First-principles data

Sc2CaZrO6 in R3; rigid-ion Morse (force field) (remark: without LO-TO splitting); top zone-centre optical mode 766 cm⁻¹
SnSi4C5 in R3m; PBE; ΔE$_{f}$ 0.05 eV/atom
Ga2TeSe in P3m1, -0.8% biaxial strain in the (0001) plane; HSE06@PBE; theoretical smallest direct gap 1.153 eV; vs experiment: GaTe0.5Se0.5 (alloy, monoclinic, C2/m): band gap 1.8 eV (nanostructure, photoluminescence)
Ge11C in P3m1; GFN1-xTB (tight binding); mean atomic volume 22.4 Å³ per atom
hexagonal Pd$_{3}$Co in P6$_{3}$/mmc, hexagonal; r²SCAN; net magnetization 0.78 Bohr magnetons per atom; vs experiment: Pd3Co (phase not stated): saturation moment per atom 0.85 μB (extrapolated to 0 K and infinite field, magnetic induction)
GaAl3AsSb3 in Cm; PBEsol; mass per unit volume 4.459 g/cc; average distance from each atom to its closest neighbor 2.567 Å; a-axis lattice constant 14.15 Å; lattice parameter b 4.269 Å; lattice constant c 7.398 Å; ∠(a, c) of the conventional cell 100.1 degrees
AlCdInO4 in R3m; MACE-MPA-0+D3(BJ) (machine-learned potential); isotropic shear modulus μ (Hill approximation) 38.97 GPa; Hill-averaged Young's modulus 107.6 GPa; c$_{11}$ 204.9 GPa; c$_{12}$ 110.8 GPa; c$_{13}$ 113.3 GPa; c$_{33}$ 289.4 GPa
hexagonal Al$_{5}$CuAg$_{4}$ in P$\bar{6}$m2, hexagonal; LDA; density of states N(E) averaged over approximately E$_{F}$ ± 0.2 eV 0.262 states/eV per atom